Computed values

Calculations on RbFeTe2 (C2/c) with r2SCAN0 yield a magnetic moment of 0.00 μB per atom.
With r2SCAN+D3(BJ)-ATM, we obtain for VCl2 (C2/m) (+4.5% shear strain between [010] and [001]) a magnetic moment of 0.00 μB per atom.
With r2SCAN+D3(BJ)+SOC, we obtain for 1T-vanadium ditelluride (-4.5% equibiaxial strain in (0001), other strain components zero) a magnetic moment of 0.43 μB per atom.
With HSE12, we obtain for Co3Pt6Cu2Ni (C2/m) a magnetic moment of 0.79 μB per atom.
With AM05, we obtain for Cu2MnSnSSe3 (Cm) a magnetic moment of 0.62 μB per atom.
With r2SCAN+rVV10, we obtain for Co9Ni2Ir (P-62m) a magnetic moment of 1.52 μB per atom.
With r2SCAN, we obtain for MoIr2CuAl4 (P4mm) a magnetic moment of 0.12 μB per atom.
With LDA, we obtain for AlCo2Ni (P4/mmm) a magnetic moment of 0.67 μB per atom.
Calculations on Co4CuAgAl2 (Cmmm) (+4.5% equibiaxial strain in (001), other strain components zero) with HISS (remark: doubtful: the run may have ended in a false, metastable or unconverged electronic or spin state) yield a magnetic moment of 0.95 μB per atom.
With LDA, we obtain for W3Mn (Cmmm) a magnetic moment of 0.38 μB per atom.
With optPBE-vdW, we obtain for cubic Laves phase LaCo2 a magnetic moment of 0.35 μB per atom.
With PBEsol, we obtain for Pd4Ni (Immm) a magnetic moment of 0.45 μB per atom.
With PBEsol, we obtain for HgMn3SeTe3 (P3m1) (on the lattice of HgZn3SeTe3) a magnetic moment of 1.80 μB per atom.
Calculations on Fe5Ni (P4/mmm) (uniaxial strain ε = +3% along [001]) with rev-vdW-DF2 (remark: not the ground state) yield a magnetic moment of 2.12 μB per atom.
With WC, we obtain for GdSnN (P4/nmm) (at 2 GPa) a magnetic moment of 2.19 μB per atom.
With r2SCAN+rVV10, we obtain for CrAu5 (Cmmm) (-2.25% biaxial strain in the (001) plane) a magnetic moment of 0.00 μB per atom.
Calculations on CaCrMnP2 (I-4m2) (+3% equibiaxial strain in (100), other strain components zero) with BLYP yield a magnetic moment of 0.62 μB per atom.
With PBEsol, we obtain for L12 FePd3 (7.5 GPa) a magnetic moment of 1.08 μB per atom. In experiments on FePd3 (Cu3Au type, Pm-3m) at ambient pressure, the saturation moment per atom is 1.09 μB (0 K, ordered state).
With r2SCAN, we obtain for Ni5Ge (C2/m) a magnetic moment of 0.30 μB per atom.
With PBEsol, we obtain for SrRuTeO6 (P312) (at 20 GPa) a magnetic moment of 0.22 μB per atom.
With LDA, we obtain for LaMn2AlGaGe (P4mm) a magnetic moment of 0.19 μB per atom.
Calculations on fct CoPt (uniaxial strain ε = +1% along [001]) with revTPSS yield a magnetic moment of 1.14 μB per atom. In experiments on unstrained CoPt (P4/mmm), the net moment is 1.2 μB/atom.
Calculations on Gd3HfO (P-4m2) with LDA (VWN) yield a magnetic moment of 0.00 μB per atom.
With HSE06, we obtain for CaCoCu2O4 (P4/mmm) (remark: doubtful: the cells may be in different spin or electronic states, so their differences needn't come from the stated change) a magnetic moment of 0.62 μB per atom.
With TASK, we obtain for Nb2MoCo (P4/mmm) (uniaxial strain ε = +3.6% along [001]) a magnetic moment of 0.35 μB per atom.
With r2SCAN, we obtain for BaCu2VS4 (I222) a magnetic moment of 0.13 μB per atom.
Calculations on BaRu2Sn (R-3m) with r2SCAN+D3(BJ)-ATM yield a magnetic moment of 0.38 μB per atom.
Calculations on TiFeCoSi (I-4m2) with PBEsol yield a magnetic moment of 0.25 μB per atom. In experiments on TiFeCoSi (F-43m), the saturation moment per atom is 0.3108 μB (magnetometry).
With PBEsol, we obtain for AgMnO2 (C2/m) ((100)-plane biaxial strain: -1%) (remark: not the ground state) a magnetic moment of 0.99 μB per atom.
With LDA (VWN), we obtain for HfAl2Mn3 (P4/mmm) (remark: doubtful: the result may owe much to the strain of another method's geometry) a magnetic moment of 1.03 μB per atom.
Calculations on VFeSb (P6_3/mmc) (uniaxial strain ε = -1.5% along [1-100]) with WC (remark: doubtful) yield a magnetic moment of 0.00 μB per atom.
With LDA (VWN), we obtain for FeAgNi (I4mm) a magnetic moment of 1.06 μB per atom.